Calculations on Cd2SSe in Pmn21 with PBE yield a volume per atom of 28 Å³/atom.
Calculations on Ca3CdO4 in Cmmm, orthorhombic (ε_[100] = -1.5%, uniaxial) with GW (G0W0@PBEsol) yield a theoretical bandgap of 4.2 eV.
With GFN1-xTB (tight binding), we obtain for PbSi3Ge4 in P-4m2, tetragonal (remark: without LO-TO splitting) a top zone-centre optical mode of 312 cm-1.
With PBEsol, we obtain for Sn2HfRuO6 in P4/mmm, tetragonal a volume per atom of 13 Å³/atom.
With LDA, we obtain for Al4TeSeS2 in P3m1, trigonal a lowest Γ-point phonon frequency excluding acoustic modes (imaginary reported as negative) of 23.63 cm-1.
With LDA, we obtain for K2LiSbI6 in Fm-3m, cubic (remark: doubtful) a mh* (harmonic average over directions) of 0.719 m₀.
With PBEsol, we obtain for MoCo2 in Fd-3m (+1.5% uniaxial strain along [001], other dimensions held) a mean distance to the closest neighbouring atom of 2.449 Å, a minimum first-shell distance around Mo of 2.717 Å and a d_max from Mo to its first coordination shell of 2.849 Å.
With HSE06@PBE, we obtain for kyanite (Al2SiO5) a theoretical Eg^dir of 7.853 eV. In the lab, it shows a band gap of 9.4 eV (kyanite, 300 K, normal-incidence specular reflectance).
Calculations on Sn2STe in P4/mmm, tetragonal (under 1 GPa pressure) with r²SCAN yield a lowest Γ-point phonon frequency excluding acoustic modes (imaginary reported as negative) of -127.3 cm-1.
Calculations on Hf3NbO8 in Amm2, orthorhombic (+2.25% biaxial strain parallel to (001)) with CHGNet 0.3.0 (machine-learned potential) yield an E(ε) − E(0) of 14.97 meV/atom and an average of the two in-plane principal stresses (tension taken as positive) of 9.575 GPa.
Calculations on CuInSSe in I212121, orthorhombic (-3% biaxial strain parallel to (001)) with LDA yield a volume per atom of 21 Å³/atom.
With PBE+D3(BJ), we obtain for InGa3TeSe3 in P3m1 (remark: doubtful: the gap is so narrow that the bands may be inverted) a CBM effective mass of 0.07 m₀.
With PBE, we obtain for HfZr3O8 in P-4m2, tetragonal a cell parameter a of 3.616 Å, a lattice constant c of 10.54 Å, a volumetric mass density of 6.986 g cm⁻³, a mean distance to the closest neighbouring atom of 2.076 Å, a minimum first-shell distance around O of 2.073 Å and a d_max from O to its first coordination shell of 2.079 Å.
With PBE, we obtain for SnGe4Si in P3m1, trigonal a cell parameter a of 4.146 Å, a lattice constant c of 10.16 Å, a volumetric mass density of 4.799 g cm⁻³, a mean distance to the closest neighbouring atom of 2.495 Å, a minimum first-shell distance around Ge of 2.416 Å and a d_max from Ge to its first coordination shell of 2.680 Å.
With HSE06@PBE, we obtain for sinoite (Si2N2O) (under 5 GPa pressure) a theoretical Eg^dir of 6.746 eV.
Calculations on SiMoN2H4 in Amm2, orthorhombic with HSE06@PBE yield a theoretical Eg^dir of 2.887 eV.
With r²SCAN, we obtain for MoTaCSi in R3m, rhombohedral a DOS near EF (about ±0.2 eV) of 0.769 states/eV per atom and an average vF of 3.899 10⁵ m/s.
With PBE, we obtain for LaMn2Ge2 in I4/mmm, tetragonal (-4.5% biaxial strain parallel to (001)) a cell parameter a of 3.873 Å, a lattice constant c of 11.81 Å, a volumetric mass density of 7.386 g cm⁻³, a mean distance to the closest neighbouring atom of 2.560 Å, a minimum first-shell distance around La of 3.125 Å and a d_max from La to its first coordination shell of 3.531 Å. Experimentally, unstrained LaMn2Ge2 (ThCr2Si2 type, I4/mmm) has a = 4.198, c = 10.985 Å (powder, X-ray diffraction).
Calculations on CaAuAs in P63/mmc, hexagonal (+2% biaxial strain in (10-10), no Poisson relaxation) with PBEsol yield a theoretical bandgap of 0.0 eV.
Calculations on GeSb in P63/mmc, hexagonal with r²SCAN yield a DOS(EF) of 0.401 states/eV per atom and an average vF of 8.949 10⁵ m/s.
With PET-MAD-S 1.6 (machine-learned potential), we obtain for CaTlScN2 in R3m, rhombohedral an E_form of -1.0 eV per atom.
With PBE+D3(BJ), we obtain for MoReP2Cl2 in P-6m2 (at 2 GPa) a ΔV/V0 of -2.890 %.
Calculations on AlVC2 in P3m1, trigonal (+2% strain along the [0001] axis, no transverse cell relaxation) with PBEsol yield a total magnetic moment per atom of 0.0 μ_B/atom.
Calculations on 2H-WSe2 (ε_[0001] = -2.4%, uniaxial) with B3LYP yield a theoretical bandgap of 1.7 eV. Experiment gives unstrained WSe2 (2H, P63/mmc) a band gap of 1.2 eV.